- NbCrO$_4$ (I$\bar{4}$m2), +1% biaxial strain in the (110) plane, other dimensions held: r²SCAN (remark: doubtful) calculated VBM–CBM gap 0.5 eV; vs lab value: unstrained NbCrO4 (alloy, P42/mnm): band gap 2.39 eV (UV-vis diffuse reflectance)
- wurtzite GaP (P63mc): GW (G₀W₀@PBE) calculated VBM–CBM gap 2.1 eV; vs lab value: GaP (P63mc): band gap 2.19 eV (nanostructure, film, 10 K, photoluminescence excitation)
- WMoO6 (P21/m), +3% biaxial strain in the (001) plane, other dimensions held: HSE06@PBE calculated VBM–CBM gap 1.7 eV
- ScInO$_3$ (P3m1): GGA-PBE calculated VBM–CBM gap 2.4 eV
- K$_2$TeBrF$_6$ (Fm$\bar{3}$m), at 2 GPa: GGA-PBEsol calculated VBM–CBM gap 0.0 eV
- wurtzite AlAs, +1.5% uniaxial strain along [1-100], other dimensions held: HSE06 calculated VBM–CBM gap 2.3 eV; vs lab value: unstrained AlAs (F-43m): band gap 2.16 eV (approximate)
- Cu3S2Se (P3m1): HSE06 calculated VBM–CBM gap 0.0 eV
- SnF$_2$Br$_2$ (Cmmm), on the lattice of TiF2Br2: PBE+D3(BJ) calculated VBM–CBM gap 1.2 eV
- wurtzite ZnSe (P63mc): PBEsol+D3(BJ) calculated VBM–CBM gap 1.2 eV; vs lab value: band gap 2.79 eV (single crystal, 295 K, photoconductivity maximum)
- MnNiF4 (Cmmm), -1% biaxial strain in the (001) plane: GGA-PBEsol calculated VBM–CBM gap 0.5 eV
- SC16 GaAs: PBE+D3(BJ) calculated VBM–CBM gap 0.0 eV; vs lab value: GaAs (F-43m): band gap 1.42 eV (300 K, bulk)
- MoWS$_2$Te$_2$ (P3m1), +2.25% shear strain between [1-100] and [11-20]: optB88-vdW (remark: doubtful: the gap is so narrow that the bands may be crossed or inverted) calculated VBM–CBM gap 0.1 eV
- Pd$_4$GeTi (P$\bar{6}$m2), at 6 GPa: GGA-PBEsol calculated VBM–CBM gap 0.0 eV
- SnCdSb$_2$ (I$\bar{4}$2d), +1.5% biaxial strain in the (001) plane, other dimensions held: r²SCAN calculated VBM–CBM gap 0.0 eV
- W$_2$S$_3$Se (Pmm2): rev-vdW-DF2 calculated VBM–CBM gap 0.8 eV
- PbTi$_2$C MAX phase, -0.75% biaxial strain in the (0001) plane: optB88-vdW calculated VBM–CBM gap 0.0 eV